First-principles data

Compound  Symmetry  Case  Method  Remark  Result  observed
TiNb₂SiC₄  P3m1, No. 156  -  hybrid DFT (HSE06)  -  mean atomic volume 12.8 Å³ per atom  -
copper cadmium oxide (Cu₂CdO₄)  I4₁/amd, No. 141  -  DFT (r2SCAN)  -  lowest Γ-point phonon frequency excluding acoustic modes (imaginary reported as negative) 38.07 cm^-1  -
CaPd₇ intermetallic  Fm3̄m, No. 225  -  GFN1-xTB (tight binding)  -  K0 140 GPa  -
Sr₂GeO₄  I4/mmm, No. 139  -1% biaxial strain in the (001) plane  DFT (r2SCAN)  -  energy difference ΔE with respect to the unstrained lattice 2.012 meV/atom; half-trace of the in-plane stress tensor (compression negative) -2.540 GPa  -
Al₂AsSb  P4̄m2, No. 115  -1.2% biaxial strain in the (001) plane  DFT (PBEsol)  -  mean atomic volume 25.7 Å³ per atom  -
barium calcium telluride (Ba₄CaTe₅)  I4/mmm, No. 139  on the lattice of Sr4CaTe5  hybrid DFT (HSE06)  without LO-TO splitting  maximum zone-center phonon frequency (no LO-TO splitting) 199 cm^-1  -
Pd₂CuSn₂ intermetallic  P3̄m1, No. 164  on the lattice of Pd2AgSn2  DFT (r2SCAN)  -  mean nearest-neighbour distance 2.712 angstrom; average distance from the Cu site to its 6 nearest neighbors 2.781 angstrom  -
Y3PdLiAg  I4/mmm  -  optB88-vdW  doubtful: it includes the strain energy of another functional's geometry  formation energy per atom -0.39 eV atom⁻¹  -
TaAsO  P2₁/c, No. 14  -  SevenNet-0 (machine-learned potential)  doubtful: it relaxed to a cell whose proportions differ from the given one's by over 8%  mean atomic volume 15.8 Å³ per atom  -
hafnium zirconium tantalum silicide (HfZrTa₂Si₂)  I4mm, No. 107  -  DFT (PBEsol)  -  lowest Γ-point phonon frequency excluding acoustic modes (imaginary reported as negative) 108.9 cm^-1  -
titanium nitride (Ti₂N)  P3̄m1, No. 164  -  SCAN  -  calculated energy band gap 0.00 eV  -
SrHSCl  P6₃mc, No. 186  -  DFT (r2SCAN)  doubtful: it relaxed to a cell whose proportions differ from the given one's by over 8%; without LO-TO splitting  maximum zone-center phonon frequency (no LO-TO splitting) 2727 cm^-1  -
zircon-type VYO₄  -  +1.5% shear strain between [001] and [100]  DFT (PBEsol)  without LO-TO splitting  maximum zone-center phonon frequency (no LO-TO splitting) 901 cm^-1  unstrained VYO4 (I41/amd): highest zone-centre phonon 891.1 cm⁻¹ (Raman)
GeSiC₂  R3m, No. 160  -1% uniaxial strain along [0001]  DFT (r2SCAN)  without LO-TO splitting  maximum zone-center phonon frequency (no LO-TO splitting) 918 cm^-1  -
gallium tantalum oxide (GaTaO₄)  Cmmm, No. 65  +3% uniaxial strain along [100]  DFT (PBEsol)  -  energy difference ΔE with respect to the unstrained lattice 15.29 meV/atom; tension-positive uniaxial stress 14.96 GPa  -
Ru₂LaGeP  I4mm, No. 107  -  HISS+SOC  -  mean density of states in a window of roughly ±0.2 eV centred on EF 0.312 states/eV per atom  -
Cd₂RbBO₃BrCl  R3, No. 146  -  DFT (r2SCAN)  -  calculated density 3.384 g/cm3; mean nearest-neighbour distance 2.024 angstrom; a-axis length 5.258 angstrom; c lattice constant 29.78 angstrom; mean shortest distance from Br to any other atom 2.574 angstrom; mean shortest distance from Cl to any other atom 2.470 angstrom  -
BaFe2PAs  I4mm  +1.5% uniaxial strain along [100]  PET-OMat-S (machine-learned potential)  -  lowest Γ-point phonon frequency excluding acoustic modes (imaginary reported as negative) 89.08 cm^-1  -
zirconium titanium nickel germanide (ZrTiNi₂Ge₄)  P4mm, No. 99  at 10 GPa  MS0  -  mean atomic volume 14.1 Å³ per atom  -
francium zinc fluoride (Fr₂ZnF₅)  P4/mmm, No. 123  -1% uniaxial strain along [110]  optB88-vdW  doubtful: the average over energy may be far from the value at the Fermi level itself, and can even change the other way  mean density of states in a window of roughly ±0.2 eV centred on EF 0.895 states/eV per atom  -
MnBaKCsBr₆  P3m1, No. 156  -  DFT (PBEsol)  -  magnetization M 0.50 μB per atom  -
CdLaAsO  P4/nmm, No. 129  -  DFT (PBEsol)  -  electron effective mass 0.24 m0  -
titanium manganese germanide (Ti₇MnGe₄)  C2/m, No. 12  +0.8% biaxial strain in the (001) plane  DFT (PBEsol)  -  a-axis length 5.119 angstrom; cell length b 14.20 angstrom; c lattice constant 5.073 angstrom; calculated density 6.155 g/cm3; mean nearest-neighbour distance 2.557 angstrom; shortest center-to-vertex distance in the Mn coordination polyhedron 2.531 angstrom  -
Pt₄Cu intermetallic  I4/mmm, No. 139  -  DFT (PBEsol)  -  lowest Γ-point phonon frequency excluding acoustic modes (imaginary reported as negative) 62.10 cm^-1  -